Task: estimate the r2SCAN result for Hf2Cu2Ga3(001) [I4/mmm, no. 139].
Answer: surface energy per unit area 0.88 J m-2

Task: estimate the HSE06 result for perovskite LaScO3.
Answer: high-frequency dielectric constant 4.30, frequency of the lowest-lying optic mode at the zone centre 93 cm⁻¹ and max. Gamma-point phonon frequency (incl. LO/TO splitting) 673 cm⁻¹

Q: What does r2SCAN give for the (100) surface of MgSc16Ge7Se32 [P-43m] (remark: may be polar)?
A: The surface energy per unit area is 0.56 J m-2.

Task: estimate the HSE06 result for BaSiP2 [I-42d, no. 122].
Answer: calculated Eg^dir 1.42 eV and calculated Eg (with SOC) 1.41 eV

Q: What does PBEsol give for Ti5Si4(010) [Pnma, no. 62]?
A: The surface energy per unit area is 2.09 J m-2.

Task: estimate the r2SCAN result for NaCaPt2Ge [C2, no. 5].
Answer: volume 20.5 A^3/atom

Q: What does HSE06 give for SrTi2Nb2O6 [P4/mmm, no. 123]?
A: The formation energy per atom is -2.72 eV per atom.

Q: What does r2SCAN give for ZnPbAsP [I212121, no. 24]?
A: The volume is 25.2 A^3/atom.

Experimentally, BaMg2V2O8 (I41/acd) has a volume of 12.55 Å³/atom (diffraction).
Q: What does r2SCAN+U give for BaMg2V2O8 [P-3]?
A: The volume is 16.9 A^3/atom.

Task: estimate the r2SCAN, with faces that a learned potential relaxed and DFT didn't result for PbNi2F9 [P321, no. 150] (face: (0 0 1)).
Answer: formation energy of a 5 nm nanoparticle from MLIP-relaxed slabs (no DFT relaxation) -1.983 eV per atom

Task: estimate the r2SCAN result for CaTi2O5 [Pmmn, no. 59].
Answer: elongation of the equilibrium crystal shape 1.09, equilibrium crystal shape (ECS) flatness 1.11, relative area of the most exposed facet family in the Wulff construction 41 %, surface energy weighted by Wulff facet area fractions 0.917 J m-2, E_form (5 nm NP) -3.288 eV per atom and Wadell sphericity of the Wulff polyhedron 0.91

Task: estimate the r2SCAN+rVV10 result for LiBaGe2 [Pnma, no. 62].
Answer: shear modulus G 28 GPa and Young's modulus E 68 GPa

Task: estimate the r2SCAN+rVV10 result for Ag16Zn8Sn7MoTe8S24 [Cm, no. 8].
Answer: volume 24.3 A^3/atom

Task: estimate the r2SCAN result for Sr8Pd23PtO32(110) [I-4m2, no. 119].
Answer: surface energy per unit area 1.68 J m-2

Task: estimate the RPBE result for the (0001) surface of Bi2GaSe4 [R-3m].
Answer: RPBE-calculated adsorption energy E_ads for CO -0.01 eV

Q: What does r2SCAN give for a F interstitial defect (F_i) in akimotoite (MgSiO3)?
A: The binding energy of a single interstitial F atom is -2.29 eV, the volume change on inserting one F atom is 11.5 Å^3 and the net cell magnetic moment change ΔM for one added F atom is 1 μB.

Q: What does r2SCAN, against HSE06's band edges give for a Bi-for-Sn substitution (Bi_Sn) in ZnIn2SnP4 [I-42m, no. 121]?
A: The donor depth below Ec is 0.84 eV, the acceptor ionisation energy (EA − EV) is 1.15 eV, the depth of the defect's deepest level from the nearer band edge is 0.62 eV, the defect emission peak energy is 0.64 eV and the defect capture barrier Eb (classical) is 0.52 eV.

Task: estimate the HSE06 result for Ca3In2O6 [Pmc21].
Answer: calculated Eg^dir 3.84 eV, calculated Eg (with SOC) 3.84 eV, mass per unit volume 5.07 g/cm³ and energy above the convex hull of competing phases 32 meV per atom

Q: What does r2SCAN+U give for Li2NiSnO4 [P2/m]?
A: The formation energy per atom is -1.89 eV per atom.

Q: What does r2SCAN give for LuTiSb [I4/mmm, no. 139]?
A: The mass per unit volume is 8.43 g/cm³, the energy above the convex hull of competing phases is 16 meV per atom, the cohesive energy Ec is 4.64 eV per atom and the D(EF) is 0.57 per eV per atom.

Q: What does r2SCAN+rVV10, against HSE06's band edges give for interstitial H in α-SnF2 [C2/c]?
A: The depth of the defect's deepest level from the nearer band edge is 1.77 eV, the donor depth below Ec is 1.77 eV, the acceptor ionisation energy (EA − EV) is 2.01 eV and the ΔE_form(H_i, q = +1) at the VBM is -0.38 eV.

Q: What does r2SCAN give for LiAg3Au3 [P63/m, no. 176]?
A: The magnetic moment is 0.00 μB per atom.

Q: What does vdW-DF-cx give for Gd2Te5 [Cmcm] (remark: the magnetic order is undecided)?
A: The maximum local magnetic moment is 6.94 μB, the volume magnetization μ0M is 0.00 T, the unsigned degree of spin polarisation at EF is 0.00 % and the ferromagnetic stabilization energy relative to the lowest competing magnetic order is -3 meV per magnetic atom.

Task: estimate the r2SCAN+rVV10 result for Sc4ZrO(301) [C2/c, no. 15].
Answer: work function 3.18 eV

Q: What does r2SCAN give for LaMnGe2 [P21/m, no. 11]?
A: The mass per unit volume is 6.57 g/cm³, the energy above the convex hull of competing phases is 66 meV per atom, the cohesive energy Ec is 4.36 eV per atom and the D(EF) is 0.53 per eV per atom.

Task: estimate the r2SCAN result for CaLaGa3O7 [Cmm2, no. 35].
Answer: calculated Eg^dir 3.97 eV

Task: estimate the r2SCAN+U+rVV10 result for Li4Ni3Ti5O16 [P1, no. 1].
Answer: formation energy per atom -2.53 eV per atom

Task: estimate the r2SCAN result for Re3Co [P63/mmc, no. 194].
Answer: bulk modulus B0 353 GPa

Task: estimate the r2SCAN result for Cr8Ru [I4/mmm, no. 139].
Answer: formation energy per atom 0.05 eV per atom

Q: What does r2SCAN give for Zr2Ir3In2 [R-3m, no. 166]?
A: The mass per unit volume is 12.28 g/cm³, the energy above the convex hull of competing phases is 0 meV per atom, the cohesive energy Ec is 6.09 eV per atom and the D(EF) is 0.27 per eV per atom.

Task: estimate the r2SCAN+D4 result for AgP3Se6 [R3, no. 146].
Answer: magnetic moment 0.00 μB per atom

Q: What does r2SCAN give for LaRhGa3 [I4mm]?
A: The calculated E_gap is 0.00 eV.